First-principles data

L21 TiFe₂Ge, same cell size and shape as TiFe₂Si
functional: DFT-PBEsol
net magnetic moment μ: 0.00 Bohr magnetons per atom

wolframite-type NiMoO₄, under biaxial strain of -2% in the (001) plane
functional: DFT-r2SCAN
remark: not the ground state; without LO-TO splitting
highest phonon wavenumber at q = 0 (without LO–TO splitting): 851 cm-1
measured: unstrained NiMoO4 (P2/c): highest zone-centre phonon = 852 cm⁻¹ (polycrystal, 295 K, Raman spectroscopy)

Zr₆Ti₄CuAg [I4/mmm]
functional: r2SCAN+rVV10
formation enthalpy: 0.01 eV atom⁻¹

InGa3P2Bi2 [Pm]
functional: DFT-HSE06
average DOS within approximately ±0.2 eV of the Fermi level: 0.052 states/eV per atom

ZnTiF6 [Fm-3m]
functional: DFT-PBEsol
remark: doubtful
hole effective mass m_h* harmonically averaged over directions: 1.192 mₑ

B₃N₂P [Imm2], under biaxial strain of -1.5% in the (100) plane
functional: DFT-PBEsol
calculated E_g (direct): 0.565 eV

Ag₃BiS₄ [I4̄2m]
functional: DFT-PBEsol
average DOS within approximately ±0.2 eV of the Fermi level: 0.566 states/eV per atom
Hill shear modulus: 11.31 GPa
modulus of elasticity (Hill average): 32.01 GPa
stiffness matrix element C11: 72.09 GPa
stiffness matrix element C12: 58.78 GPa
stiffness matrix element C13: 58.66 GPa

ordered Ga₀.₂₅Al₀.₇₅Sb₀.₂₅As₀.₇₅ [R3m]
functional: DFT-PBEsol
softest optical mode frequency at q = 0 (negative if unstable): 43.42 cm-1